## cubic Rh$_2$ZnAl (space group #225), +1% [001] uniaxial strain
SOGGA11 results
lowest Γ-point phonon frequency excluding acoustic modes (imaginary reported as negative): 172.8 cm^-1

## orthorhombic Sr$_2$CdP$_2$ (space group #36)
r2SCAN results
remark: without LO-TO splitting
top zone-centre optical mode: 264 cm^-1

## hexagonal NaCuGa$_2$O$_4$ (space group #187)
HSE06 results
E$_{form}$: -1.50 eV/atom

## monoclinic ZnMoO$_4$ (space group #13), -3% (100) biaxial strain
r2SCAN results
calculated energy band gap: 2.53 eV
measured: unstrained ZnMoO4 (P2/c): band gap 3.17 eV (powder, diffuse reflectance)

## SnHgBe2Te4 (space group P3m1)
rMGGAC results
calculated energy band gap: 0.00 eV

## hexagonal Sr$_2$AgGa$_3$ (space group #187)
r2SCAN results
calculated energy band gap: 0.00 eV

## cubic VMnAl$_2$ (space group #216), -1% [110] uniaxial strain
r2SCAN results
strain energy E$_s$: 0.752 meV/atom
longitudinal stress in uniaxial tension (+) or compression (−): -1.884 GPa

## tetragonal LaAuPdGe$_2$ (space group #119)
r2SCAN+D3(BJ)-ATM results
density of states N(E) averaged over approximately E$_F$ ± 0.2 eV: 0.356 states/eV per atom

## monoclinic Sr$_2$P$_2$O$_7$ (space group #12)
optB88-vdW results
E$_{form}$: -2.88 eV/atom

## monoclinic InSbTeSSe (space group #6)
optB88-vdW results
hole effective mass (harmonic mean over directions): 0.466 m0
maximum phonon frequency at Γ (simulation cell): 290.7 cm^-1

## Ru2NiCu (space group R-3m)
PET-OMat-S (machine-learned potential) results
lowest Γ-point phonon frequency excluding acoustic modes (imaginary reported as negative): 84.74 cm^-1

## cubic Co$_3$PtSi$_8$ (space group #221)
PET-OMat-S (machine-learned potential) results
E$_{form}$: -0.45 eV/atom

## IrCo2Ga3 (space group P4/mmm)
HSE03 results
calculated energy band gap: 0.00 eV

## hexagonal BaRh$_3$Al$_2$ (space group #191)
PBEsol results
B$_0$: 124 GPa

## tetragonal CsRbSr$_2$As$_2$ (space group #99)
vdW-DF3-opt1 results
hole effective mass (harmonic mean over directions): 0.718 m0

## orthorhombic MoZr$_2$N (space group #71)
optPBE-vdW results
cell volume per atom: 16.9 Å³ per atom

## monoclinic Na$_2$HgSiS$_3$Se (space group #8)
HSE06 results
calculated energy band gap: 2.05 eV

## monoclinic ordered SiS$_{0.5}$Se$_{1.5}$ (space group #8)
LDA results
cell volume per atom: 25.5 Å³ per atom

## tetragonal Sr$_2$ZnTe$_2$F$_2$ (space group #115)
SevenNet-l3i5 (machine-learned potential) results
remark: without LO-TO splitting
top zone-centre optical mode: 257 cm^-1

## monoclinic CoC$_2$N$_2$SeS (space group #8)
r2SCAN+rVV10 results
lowest Γ-point phonon frequency excluding acoustic modes (imaginary reported as negative): 102.3 cm^-1

## rhombohedral Mn$_3$HgS$_2$Se$_2$ (space group #160)
r2SCAN results
remark: not the ground state
theoretical density: 4.884 g cm⁻³
mean nearest-neighbor separation: 2.498 Å
unit cell dimension a: 4.136 Å
length of lattice vector c: 40.43 Å
average nearest-neighbor distance at the 4-coordinate Mn site: 2.522 Å

## ZrMoS4 (space group Pmmn), +3.6% uniaxial strain along [100], other dimensions held
r2SCAN+D3(BJ) results
mean nearest-neighbor separation: 2.461 Å
shortest bond length from Mo to its first coordination sphere: 2.443 Å
longest Mo bond length in the first coordination shell: 2.447 Å

## orthorhombic Fe$_2$BiSbO$_8$ (space group #71)
LDA+U results
remark: not the ground state
highest spin magnetic moment among all atomic sites: 4.283 μ_B

## rhombohedral ordered Mg$_{0.5}$Hg$_{0.5}$S (space group #160), under an applied pressure of 1 GPa
r2SCAN results
unit cell dimension a: 4.086 Å
length of lattice vector c: 19.84 Å
theoretical density: 5.020 g cm⁻³
mean nearest-neighbor separation: 2.466 Å
shortest bond length from Hg to its first coordination sphere: 2.542 Å
longest Hg bond length in the first coordination shell: 2.549 Å

## Sr2AuP (space group R-3m)
r2SCAN results
hole effective mass (harmonic mean over directions): 0.722 m0
energy relative to the Fm$\bar{3}$m phase: 0.00 meV/atom

## MoSi2-type Au$_2$Al
EAM (force field) results
cell volume per atom: 17.4 Å³ per atom

## orthorhombic NiGe (space group Pnma)
MACE-MPA-0 (machine-learned potential) results
lowest Γ-point phonon frequency excluding acoustic modes (imaginary reported as negative): 96.12 cm^-1

## Ruddlesden-Popper Ba2ZrO4 (space group I4/mmm), +2.25% shear strain between [110] and [001]
PBEsol results
calculated energy band gap: 2.98 eV

## rhombohedral ordered MgSe$_{0.25}$Te$_{0.75}$ (space group #160), -0.8% (0001) biaxial strain
r2SCAN results
strain energy E$_s$: 0.925 meV/atom
average in-plane stress (tensile positive): -0.587 GPa

## rock-salt InSe (space group #225), +3% [001] uniaxial strain
HSE06 results
lowest Γ-point phonon frequency excluding acoustic modes (imaginary reported as negative): 35.54 cm^-1

## monoclinic LaGaSe$_2$ (space group #4), +2% (001) biaxial strain
MACE-MPA-0 (machine-learned potential) results
strain energy E$_s$: 6.797 meV/atom
average in-plane stress (tensile positive): 2.069 GPa

## trigonal NaPdO$_6$Br (space group #149)
PBEsol results
calculated smallest direct gap: 1.466 eV